We ran PBE on Ge3C (P-4m2) and found that its density of electronic states g(E) within roughly 0.2 eV on either side of the Fermi level is 0.110 states/eV per atom.
Experimentally, unstrained ZnSe0.5Te0.5 (alloy, F-43m) has a band gap of 2.12 eV. When Zn2SeTe (R3m) (-2.4% biaxial strain in the (0001) plane) is calculated with PBEsol, the calculated band-gap energy is 0.34 eV.
We ran GFN1-xTB (tight binding) on 2H-Se$_2$W ((0001) in-plane biaxial strain of +1%, no out-of-plane cell relaxation) and found that its energy relative to the unstrained structure is 2.386 meV/atom and its average in-plane normal stress (+ tensile, − compressive) is 1.972 GPa.
We ran optB88-vdW on Co$_4$HfSi$_4$Zr (#12) (-1% isotropic strain within the (100) plane) and found that its density of electronic states g(E) within roughly 0.2 eV on either side of the Fermi level is 0.466 states/eV per atom.
We ran PBE on HfS$_4$Sn (#65) (-2.4% isotropic strain within the (001) plane) and found that its density of electronic states g(E) within roughly 0.2 eV on either side of the Fermi level is 0.131 states/eV per atom, its energy relative to the unstrained structure is 9.964 meV/atom and its average in-plane normal stress (+ tensile, − compressive) is -2.827 GPa.
We ran SevenNet-0 (machine-learned potential) on AlCMo$_4$P$_2$ (#164) and found that its B$_0$ is 203 GPa.
We ran PET-OMat-S (machine-learned potential) on AsB$_2$Sb (#115) and found that its cell volume per atom is 16.2 Å³ per atom.
We ran PBE on LiNaNb$_2$O$_6$ (#146) (+1% isotropic strain within the (10$\bar{1}$0) plane) and found that its calculated lowest direct band-gap energy E$_{dir}$ is 3.187 eV.
We ran revPBE+D3(BJ) on O$_2$Si (#15) (uniaxial strain ∥ [001]: -3%) (remark: doubtful) and found that its m$_h$* (harmonic average over directions) is 2.232 m0.
When YSc2Al2N5 (R-3m) is calculated with PBEsol, the θ$_D$ from the mean sound velocity is 800.2 K.
Experiment gives unstrained FeNi3 (Pm-3m) an ordered moment of 2.75 μB (for Fe, neutron diffraction). We ran PBEsol on FeNi$_3$ (#166) (uniaxial strain ∥ [0001]: -3.6%) and found that its density of electronic states g(E) within roughly 0.2 eV on either side of the Fermi level is 1.198 states/eV per atom, its average band velocity magnitude at E$_F$ is 2.688 10⁵ m/s, its DOS spin polarization near E$_F$ is -68.56 %, its highest spin moment of any atom is 2.442 μB, its energy relative to the unstrained structure is 18.10 meV/atom and its stress along the uniaxial loading direction (positive for tension) is -14.95 GPa.
Measurements on Rh3Ta (Pm-3m) find a volume of 14.38 Å³/atom (diffraction). We ran WC on L12 Rh$_3$Ta and found that its cell volume per atom is 14.3 Å³ per atom.
We ran PBE0@PBE on AuAlSe2 (Pmn21) (-1.2% uniaxial strain along [100]) (remark: doubtful: the step to a band edge, which was taken from another method's bands, may not hold here) and found that its calculated band-gap energy is 1.57 eV.
As measured, BN (F-43m) has a volume of 5.91 Å³/atom (diffraction). When w-BN (P63mc) is calculated with PET-OMat-S (machine-learned potential), the cell volume per atom is 6.0 Å³ per atom.
When AlInPSb (#156) (-3% isotropic strain within the (11$\bar{2}$0) plane) is calculated with PBE, the out-of-plane strain normal to (11$\bar{2}$0) is 2.587 %.
When C$_4$Si$_3$Zr (#156) is calculated with SevenNet-0 (machine-learned potential), the cell volume per atom is 11.8 Å³ per atom.
We ran WC on MgZnO2 (Pmc21) (on the lattice of CdZnO2) and found that its θ$_D$ from the mean sound velocity is 466.5 K.
When CsF$_4$Ga (#119) is calculated with PBE (remark: doubtful), the c-axis length is 4.194 Å.
When AgAu$_2$Sn (#25) (uniaxial strain ∥ [010]: +1.2%) is calculated with LDA (remark: doubtful: the k-mesh, or the interpolation on it, may be too coarse), the energy relative to the unstrained structure is 0.819 meV/atom and the stress along the uniaxial loading direction (positive for tension) is 0.931 GPa.
When HfN$_3$TiV (#5) is calculated with PBE, the density of electronic states g(E) within roughly 0.4 eV on either side of the Fermi level is 0.516 states/eV per atom, the DOS spin polarization near E$_F$ is 15.60 % and the highest spin moment of any atom is 1.114 μB.
We ran PET-OMat-S (machine-learned potential) on indium gallium aluminum nitride (In3GaAlN5) (R3m, No. 160) and found that its cell volume per atom is 14.1 Å³ per atom.
When Al$_2$Ga$_4$N$_5$Sb (#156) is calculated with SevenNet-0 (machine-learned potential), the formation enthalpy is -0.63 eV/atom.
We ran HSE03 on SrMg2PAs (P4mm) and found that its calculated lowest direct band-gap energy E$_{dir}$ is 2.206 eV.
When Al$_8$As$_3$P$_2$Sb$_3$ (#156) is calculated with r2SCAN, the cell volume per atom is 24.6 Å³ per atom.